DFT results

crystal & space group & system & theory & remark & result & measured \\
\hline
Hg5S2SeTe2 & R3m & - & Stillinger-Weber (force field) & without LO-TO splitting & top zone-centre optical mode 331 cm-1 & - \\
monoclinic Ag2HgGeTe2S2 & C2, #5 & - & DFT (r2SCAN) & doubtful: the gap is so narrow that the bands may be inverted & harmonic average of the effective mass of holes over crystal directions 0.539 m_e & - \\
cubic rhenium (Re) & Pm-3n, #223 & - & DFT (PBEsol) & - & calculated band gap 0.0 eV & Re (phase not stated): band gap 0 eV (a metal, no gap) \\
tetragonal MgBeSi2As4 & I-4, #82 & - & DFT (r2SCAN) & without LO-TO splitting & top zone-centre optical mode 476 cm-1 & - \\
trigonal ZrNiCuAl & P-3m1, #164 & - & PET-OMat-S (machine-learned potential) & without LO-TO splitting & top zone-centre optical mode 327 cm-1 & - \\
ScTaO4 & C2/c & - & DD-RSH-CAM & - & calculated band gap 6.6 eV & - \\
rhombohedral BTO & - & +1.6% biaxial strain in the (11-20) plane, other dimensions held & TPSS & - & energy difference ΔE with respect to the unstrained lattice 4.957 meV atom⁻¹; mean in-plane stress σ∥ (positive = tensile) 4.479 GPa & - \\
D022 niobium trialuminide & - & - & DFT-LDA & - & volume 15 Å³ per atom & - \\
YRhAuCu & Pmmm & - & vdW-DF3-opt2 & - & volume 17 Å³ per atom & - \\
rhombohedral BeHgZn2S4 & R3m, #160 & - & DFT (PBEsol) & without LO-TO splitting & top zone-centre optical mode 591 cm-1 & - \\
cubic V3W & Fm-3m, #225 & - & SOGGA & - & density of states N(E) averaged over approximately EF ± 0.2 eV 1.337 states/eV per atom; ⟨vF⟩ 4.476 10⁵ m/s & - \\
hexagonal BaCuP & P-6m2, #187 & - & DFT (r2SCAN) & - & a 4.176 Å; unit-cell edge length c 4.611 Å; crystal density 5.529 g/cm3; average distance from each atom to its closest neighbor 2.719 Å & - \\
InAl5As3P3 & P3m1 & -2% biaxial strain in the (0001) plane & DFT (r2SCAN) & without LO-TO splitting & top zone-centre optical mode 473 cm-1 & - \\
NiAs-type titanium monosulfide & - & -1.2% uniaxial strain along [1-100] & hybrid DFT (HSE06) & - & calculated band gap 0.0 eV & - \\
tetragonal LaFeCoP2 & I-4m2, #119 & - & hybrid DFT (HSE06) & - & volume 15 Å³ per atom & - \\
tetragonal SrRh2B2N & I4/mmm, #139 & at 2.5 GPa & HSEsol & - & density of states N(E) averaged over approximately EF ± 0.2 eV 0.135 states/eV per atom & - \\
tetragonal AgZr2Al & P4/mmm, #123 & - & HSE12s & - & density of states N(E) averaged over approximately EF ± 0.2 eV 0.663 states/eV per atom; ⟨vF⟩ 4.276 10⁵ m/s & - \\
Li2PdF3Br & Amm2 & - & DFT (PBEsol) & without LO-TO splitting & top zone-centre optical mode 444 cm-1 & - \\
A15 tungsten & - & - & PET-OMAD-S (machine-learned potential) & - & volume 16 Å³ per atom & volume 16.42 Å³/atom (diffraction) \\
monoclinic In2Al3GaAs4P2 & Cm, #8 & - & DFT (PBEsol) & - & lowest Γ-point phonon frequency excluding acoustic modes (imaginary reported as negative) 35.52 cm-1 & - \\
cubic RuNiCuGa & F-43m, #216 & - & DFT (r2SCAN) & - & lowest Γ-point phonon frequency excluding acoustic modes (imaginary reported as negative) 185.4 cm-1; λe-ph 0.294; electron mean free path at 300 K 5.797 nm & - \\
rhombohedral ScSnO2 & R-3m, #166 & - & DFT-LDA & - & formation energy per atom -2.8 eV/atom & - \\
chalcopyrite zinc tin nitride & - & - & DFT-LDA & - & calculated band gap 0.3 eV & - \\
hexagonal ditungsten nitride (W2N) & P63/mmc, #194 & +1.5% biaxial strain in the (10-10) plane & hybrid DFT (HSE06) & - & lowest Γ-point phonon frequency excluding acoustic modes (imaginary reported as negative) 56.68 cm-1 & - \\
hexagonal cadmium diphosphide (CdP2) & P63/mmc, #194 & - & DFT (PBEsol) & - & density of states N(E) averaged over approximately EF ± 0.2 eV 0.124 states/eV per atom & - \\
wolframite-type magnesium tungstate & - & -2% biaxial strain in the (001) plane & DFT (r2SCAN) & - & energy difference ΔE with respect to the unstrained lattice 7.796 meV atom⁻¹; mean in-plane stress σ∥ (positive = tensile) -5.921 GPa & - \\
rhombohedral Sr2LaTaSe6 & R-3, #148 & - & optB86b-vdW & - & calculated direct band gap 0.840 eV & - \\
Ca6Mg2C & Fm-3m & - & DFT (r2SCAN) & doubtful & density of states N(E) averaged over approximately EF ± 0.2 eV 0.862 states/eV per atom & - \\
rhombohedral Li2CdZnSb2 & R3m, #160 & - & DFT (PBEsol) & - & ΘD (elastic) 255.8 K & - \\
rhombohedral CuScAl4O8 & R3m, #160 & - & DFT (PBEsol) & - & single-crystal elastic constant C33 377.1 GPa; single-crystal elastic constant C44 63.39 GPa; VRH Poisson's ratio 0.308; speed of sound (longitudinal, polycrystalline) 8.431 km s⁻¹; speed of sound (shear waves, polycrystal) 4.445 km s⁻¹; ΘD (elastic) 692.5 K & - \\
CoGe2 & Fm-3m & - & DFT-LDA & - & volume 14 Å³ per atom & - \\
tetragonal TiHfSb & I4/mmm, #139 & on the lattice of TiTaSb & DFT (r2SCAN) & - & density of states N(E) averaged over approximately EF ± 0.2 eV 0.882 states/eV per atom & - \\